## Cu6TiNbS8 [P-4m2]
r2SCAN results
absorptive part of the interband relative permittivity at 0.5 eV: 2.0
absorptive part of the interband relative permittivity at 0.75 eV: 0.35
absorptive part of the interband relative permittivity at 1 eV: 0.45
absorptive part of the interband relative permittivity at 1.25 eV: 1.6
absorptive part of the interband relative permittivity at 1.5 eV: 0.47
absorptive part of the interband relative permittivity at 2 eV: 0.88

## SrY4Se6 [Cmcm]
r2SCAN+rVV10 results
mean Bader charge on strontium atoms: 1.53 e
mean Bader charge on yttrium atoms: 1.82 e
mean Bader charge on selenium atoms: -1.47 e

## Ti2ZnAl [P4/mmm]
r2SCAN results
nearest-neighbour Ti–Ti distance: 2.76 angstrom
nearest-neighbour bond length d(Zn–Al): 2.76 angstrom

## ZnMnCrS4 [Imma]
r2SCAN results
number of electrons in occupied 3p states per S atom: 4.9
centroid of the occupied S 3p PDOS (E_F = 0): -3.63 eV

## RhGaGe [Ima2]
r2SCAN results
elastic stiffness constant C44: 42.7 GPa
elastic stiffness constant C55: 58.8 GPa
elastic stiffness constant C66: 63.5 GPa

## Ti4Mn3Al [P4/mmm]
r2SCAN results
ħω_p (intraband, unscreened): 3.17 eV
minimum unscreened plasma energy over polarizations: 2.23 eV
lowest plasmon frequency: 16.23 eV
solar absorptance of an opaque sample: 43 %
VLT (10 nm film): 16 %
width of the hyperbolic frequency range: 0.00 eV

## Sr4As2O [P2_1/m]
r2SCAN+rVV10 results
E_hull: 124 meV atom⁻¹
cohesive energy of the solid: 4.15 eV per atom
density: 4.16 g cm⁻³

## CaHf15O31 [P1]
r2SCAN results
enthalpy of formation: -3.74 eV per atom

## C8H12Cl4N4Sn [P2_1/c]
r2SCAN+rVV10 results
mean Bader charge on tin atoms: 1.93 e
mean Bader charge on carbon atoms: 0.41 e
mean Bader charge on nitrogen atoms: -1.32 e
mean Bader charge on hydrogen atoms: 0.15 e
mean Bader charge on chlorine atoms: -0.44 e

## SrAgCu2F8 [I-4]
r2SCAN+U results
nearest-neighbour bond length d(Cu–F): 1.87 angstrom
nearest-neighbour bond length d(Ag–F): 2.22 angstrom
nearest-neighbour bond length d(Sr–F): 2.36 angstrom

## NiIrGe2 [Pmn2_1]
r2SCAN results
number of electrons in occupied 3d states per Ni atom: 8.9
centroid of the occupied Ni 3d PDOS (E_F = 0): -2.22 eV
number of electrons in occupied 5d states per Ir atom: 8.1
centroid of the occupied Ir 5d PDOS (E_F = 0): -3.43 eV
number of electrons in occupied 4s states per Ge atom: 1.5
centroid of the occupied Ge 4s PDOS (E_F = 0): -9.29 eV

## Co2HfIn [P4/mmm]
r2SCAN results
Fermi-level density of states g(E_F) in the presence of SOC: 0.47 per eV per atom

## Li14Cd2O9 [P-3]
r2SCAN results
E_hull: 88 meV atom⁻¹
cohesive energy of the solid: 3.77 eV per atom
density: 3.14 g cm⁻³

## Rh4PdIn5 [P4/mmm]
r2SCAN results
nearest-neighbour bond length d(Rh–In): 2.77 angstrom
nearest-neighbour bond length d(Pd–In): 2.83 angstrom

## CaPd2As2 [P4/mmm]
r2SCAN results
orbital-resolved DOS at E_F for Ca 3d (eV⁻¹ per Ca atom): 0.16
orbital-resolved DOS at E_F for Pd 4d (eV⁻¹ per Pd atom): 0.23
orbital-resolved DOS at E_F for As 4s (eV⁻¹ per As atom): 0.067
orbital-resolved DOS at E_F for As 4p (eV⁻¹ per As atom): 0.29

## CsTmZnTe3 [Cmcm]
r2SCAN+rVV10 shifted to the HSE06 gap results
long-wavelength refractive index: 2.52
high-frequency dielectric constant: 6.37
refractive index at 589 nm: 2.78
birefringence in the long-wavelength limit: 0.170
optical anisotropy Δn (589 nm): 0.288
direct absorption edge (α = 1 μm⁻¹): 2.41 eV

## FeCo6 [I4/mmm]
r2SCAN results
enthalpy of formation: -0.06 eV per atom

## Ba(BrO3)2·H2O [C2/c]
r2SCAN shifted to the HSE06 gap results
long-wavelength refractive index: 1.75
high-frequency dielectric constant: 3.06
refractive index at 589 nm: 1.77
birefringence in the long-wavelength limit: 0.119
optical anisotropy Δn (589 nm): 0.127
Abbe value: 42
experiment: refractive index = 1.738 (powder, at 589 nm, greatest principal value, grain immersion in white light)

## La2RhCuZn4 [Amm2]
r2SCAN results
absorption cross section per unit volume of a small sphere in water from 400 to 700 nm: 16 μm²/μm³
absorption cross section per unit volume of a small sphere in water from 700 to 1350 nm: 5.6 μm²/μm³

## Na3Tl2NbSe6 [C2/m]
r2SCAN+rVV10 results
wavelength of the dip in reflectivity: 400 nm
reflectivity at the bottom of the spectral dip: 18 %

## TaW4Mo [P21/m]
r2SCAN results
elastic stiffness constant C11: 463 GPa
elastic stiffness constant C12: 208 GPa
elastic stiffness constant C13: 207 GPa
elastic stiffness constant C22: 471 GPa
elastic stiffness constant C23: 196 GPa
elastic stiffness constant C33: 475 GPa

## VAs [P-6m2]
r2SCAN results
number of electrons in occupied 3d states per V atom: 4.1
centroid of the occupied V 3d PDOS (E_F = 0): -1.82 eV
number of electrons in occupied 4s states per As atom: 1.6
centroid of the occupied As 4s PDOS (E_F = 0): -11.58 eV
number of electrons in occupied 4p states per As atom: 3.6
centroid of the occupied As 4p PDOS (E_F = 0): -3.80 eV

## MgPd5Bi [P4/mmm]
r2SCAN results
width of the hyperbolic frequency range: 0.00 eV
mean imaginary part of the interband dielectric function from 800 to 2500 nm: 36

## TlMnAs3S6 [P31c]
r2SCAN results
B/G: 1.54
speed of sound (longitudinal): 2.76 km/s
v_t: 1.62 km/s
Debye-averaged speed of sound: 1.80 km/s
θ_Debye: 184 K
glass limit of κ_lat: 0.39 W m-1 K-1

## ScFeGa5 [P4/mmm]
r2SCAN results
orbital-resolved DOS at E_F for Sc 3d (eV⁻¹ per Sc atom): 0.37
orbital-resolved DOS at E_F for Fe 3d (eV⁻¹ per Fe atom): 0.53
orbital-resolved DOS at E_F for Ga 4s (eV⁻¹ per Ga atom): 0.024
orbital-resolved DOS at E_F for Ga 4p (eV⁻¹ per Ga atom): 0.14

## CuPdF4 [P2_1/c]
r2SCAN results
conduction-band mass along the layers: 3.0 m₀
conduction-band density-of-states effective mass: 2.8 m₀
N_c at 300 K: 1.2e+20 per cm³
energy separation to the next conduction band of the same spin: 0.00 eV
absolute energy difference between the majority- and minority-spin conduction band edges: 0.67 eV
hole effective mass m_h*: 9.3 m₀

## Y6ZnIn2 [P-62m]
r2SCAN results
average Bader volume per Y atom: 21.9 Å³
average Bader volume per Zn atom: 37.4 Å³
average Bader volume per In atom: 44.1 Å³

## Li2SbSe3 [C2/m]
r2SCAN results
absorptive part of the interband relative permittivity at 3 eV: 5.7
absorptive part of the interband relative permittivity at 5 eV: 8.5

## Mn4FeGe [Cmmm]
r2SCAN results
d ln M/d ln V: 0.77
hydrostatic bulk modulus: 105 GPa

## BaAg2In5 [Immm]
r2SCAN results
electronic density of states at the Fermi level N(E_F): 0.33 per eV per atom

## KHF2 [R-3m]
r2SCAN results
nearest-neighbour bond length d(H–F): 1.14 angstrom
nearest-neighbour bond length d(K–F): 2.66 angstrom

## VNi2Pd [I4/mmm]
r2SCAN results
ħω_p (intraband, unscreened): 3.91 eV
minimum unscreened plasma energy over polarizations: 3.39 eV
lowest plasmon frequency: 10.90 eV
plasmonic quality factor −ε_1/ε_2 at 633 nm: 0.01
solar absorptance of an opaque sample: 33 %
VLT (10 nm film): 8 %